Simulation summary

Sr$_{2}$ZrSnO$_{6}$ (space group I4/m, #87) by BLYP -> calculated min. direct gap 3.154 eV
MnFeNiO$_{4}$ (space group Imma, #74) by PBEsol -> longest Fe bond length in the first coordination shell 1.897 Å
Ti$_{3}$NbB$_{4}$ (space group Pm, #6), (010)-plane biaxial strain: -1.2% by r2SCAN -> DOS near E$_{F}$ (about ±0.2 eV) 0.419 states/eV per atom
TiTaS$_{2}$Te$_{2}$, 2D sheet, strained +1% along both in-plane axes by SevenNet-l3i5 (machine-learned potential) -> energy difference ΔE with respect to the unstrained lattice 1.383 meV/atom, avg. in-plane σ$_{2D}$ (tension > 0) 0.596 N/m
In3AuSn (space group Cm), -1.2% biaxial strain in the (001) plane by PET-MAD-S 1.6 (machine-learned potential) -> volume 24.4 Å³ per atom
ordered TlCl$_{0.5}$I$_{0.5}$ (space group Amm2, #38), -4.5% strain applied along the [100] axis by PBEsol -> hole effective mass (harmonic mean over directions) 0.336 m_e, energy difference ΔE with respect to the unstrained lattice 2.684 meV/atom, uniaxial stress (tension positive) -0.554 GPa
ZrAg$_{2}$ (space group I4/mmm, #139) by SCAN (remark: doubtful: it includes the strain energy of another functional's geometry) -> formation energy from the elements -0.10 eV/atom
Rb2SrCaBr6 (space group P21/c), on the lattice of Rb2SrPbBr6 by PBE -> mean nearest-neighbour (NN) spacing 3.102 Å, average Ca-site bond length (6 nearest neighbors) 2.975 Å
TiC (space group P63/mmc) by PBEsol -> cell parameter a 3.583 Å, unit-cell edge length c 4.249 Å, mass per unit volume 4.210 g/cc, mean nearest-neighbour (NN) spacing 2.068 Å; vs experimental value: a = 3.06 Å (hexagonal martensite, deformation-induced martensite); TiC (fcc, Fm-3m): density 4.93 g/cm³
NbMo2WSe8 (space group Pmm2), +0.75% biaxial strain in the (010) plane by r2SCAN+D3(BJ) -> longest Mo bond length in the first coordination shell 2.546 Å, (010) out-of-plane strain -0.339 %
CuAgCl$_{2}$ (space group P4/mmm, #123), in the NaAgCl$_{2}$ lattice by PBEsol -> mean nearest-neighbour (NN) spacing 2.745 Å, average Cu-site bond length (6 nearest neighbors) 2.750 Å
CuAlTe$_{2}$ (space group R$\bar{3}$m, #166) by SevenNet-l3i5 (machine-learned potential) -> volume 22.4 Å³ per atom
Ni (space group Fm$\bar{3}$m, #225), -1.5% strain applied along the [110] axis by PBE -> volume 10.8 Å³ per atom; vs experimental value: unstrained Ni (Fm-3m): volume 10.94 Å³/atom (293 K, diffraction)
wurtzite InN (space group P63mc) by r2SCAN+D3(BJ) -> minimum optical phonon frequency ω$_{min}$ at the Γ point (imaginary modes negative) 86.45 cm-1
Ta2WReS8 (space group Pmm2), -1% biaxial strain in the (010) plane by LDA -> DOS near E$_{F}$ (about ±0.4 eV) 0.221 states/eV per atom
MoCoSi (space group F$\bar{4}$3m, #216) by r2SCAN -> magnetization M 0.30 Bohr magnetons per atom